First-principles data

1. NaLiSiH6 (F-43m), -0.5% uniaxial strain along [111]: PBEsol+D3(BJ) atomic volume 9.0 Å³/atom
2. tetragonal FePtNi3 (I4mm, no. 107), -1% biaxial strain in the (001) plane: EAM (force field) atomic volume 11.6 Å³/atom
3. RbKMn4As4 (Cmmm): PBE atomic volume 22.9 Å³/atom
4. tetragonal Ba2HfPbO6 (P4/mmm, no. 123), -2.4% uniaxial strain along [001]: r2SCAN atomic volume 14.9 Å³/atom
5. hcp Re (P6_3/mmc, no. 194): PBE+rVV10L atomic volume 14.9 Å³/atom; vs lab value: volume 14.71 Å³/atom (diffraction)
6. rhombohedral V2CO (R-3m, no. 166): PBEsol atomic volume 9.0 Å³/atom
7. GaAlP2 (P3m1), at 20 GPa: GFN1-xTB (tight binding) atomic volume 18.3 Å³/atom
8. Ru (Fm-3m): PET-OMat-S (machine-learned potential) atomic volume 13.8 Å³/atom; vs lab value: Ru (P63/mmc): volume 13.55 Å³/atom (diffraction)
9. β-CrPO4: PBEsol (remark: not the ground state) atomic volume 10.2 Å³/atom; vs lab value: CrPO4 (Imma): volume 11.74 Å³/atom (diffraction)
10. rhombohedral MgZnO2 (R-3m, no. 166), -2% uniaxial strain along [0001]: PBEsol+D3 atomic volume 9.3 Å³/atom
11. rutile TiO2: TPSS atomic volume 10.6 Å³/atom; vs lab value: volume 10.40 Å³/atom (diffraction)
12. monoclinic MnZnS2 (Cm, no. 8), +1% biaxial strain in the (010) plane: PET-OMat-S (machine-learned potential) atomic volume 21.4 Å³/atom
13. trigonal Mg2Br3I (P3m1, no. 156), at 2 GPa: r2SCAN+rVV10 atomic volume 26.3 Å³/atom
14. hexagonal HfNb3N4 (P-6m2, no. 187): MACE-MPA-0 (machine-learned potential) atomic volume 11.0 Å³/atom
15. orthorhombic Zr2MoRu3Si3 (Amm2, no. 38), +0.75% biaxial strain in the (001) plane: PBEsol atomic volume 15.1 Å³/atom
16. trigonal Ga2InP3 (P3m1, no. 156), -0.75% biaxial strain in the (0001) plane: PBEsol atomic volume 21.6 Å³/atom
17. low cristobalite (SiO2), -2% uniaxial strain along [110]: Vashishta (force field) atomic volume 13.4 Å³/atom; vs lab value: unstrained SiO2 (P41212): volume 14.36 Å³/atom (301 K, diffraction)
18. cubic double perovskite Sr2FeMoO6, at 2 GPa: PBEsol (remark: doubtful) atomic volume 12.0 Å³/atom; vs lab value: Sr2FeMoO6 (I4/mmm) at ambient pressure: volume 12.28 Å³/atom (diffraction)
19. trigonal TiSnO (P3m1, no. 156): PBEsol atomic volume 18.8 Å³/atom
20. tetragonal RuCoNi (I4mm, no. 107): SevenNet-l3i5 (machine-learned potential) atomic volume 11.7 Å³/atom
21. MnCo6Pt (P4/mmm), +1.5% biaxial strain in the (100) plane: MACE-MPA-0 (machine-learned potential) atomic volume 12.0 Å³/atom
22. Ge5Si11 (Pm): GFN1-xTB (tight binding) atomic volume 22.7 Å³/atom
23. tetragonal BaCaNb2O6 (P4/mmm, no. 123), -1.5% biaxial strain in the (001) plane: PET-OMat-S (machine-learned potential) atomic volume 13.5 Å³/atom
24. trigonal Ga4SeS3 (P-3m1, no. 164), P-3m1 order with 0% unlike pairs: PET-OMat-S+D3(BJ) (machine-learned potential) atomic volume 22.2 Å³/atom